Computed values

compound & space group & case & theory & remark & V/N [Å3/atom] & expt. \\
\hline
SnHfSrPbO$_6$ & Pmmm & at 12 GPa & MACE-MPA-0 (machine-learned potential) & - & 13 & - \\
GeBiSbS4 & I-4m2 & - & PBE & - & 24 & - \\
P$_4$Te$_3$ & R$\bar{3}$m & - & optB88-vdW & - & 24 & - \\
MoV4N5 & R-3m & at 8 GPa & rSCAN & - & 9 & - \\
BaCuAlH6 & F-43m & - & PBEsol & - & 11 & - \\
TiCrHfN$_3$ & Imm2 & - & PBE & - & 10 & - \\
Nb4AlC3 & P63/mmc & -1.5% biaxial strain in the (11-20) plane & PBE & - & 13 & - \\
Fe4N & Pm-3m & - & PBEsol & doubtful & 10 & Fe4N (P-43m): volume = 10.89 Å³/atom (diffraction) \\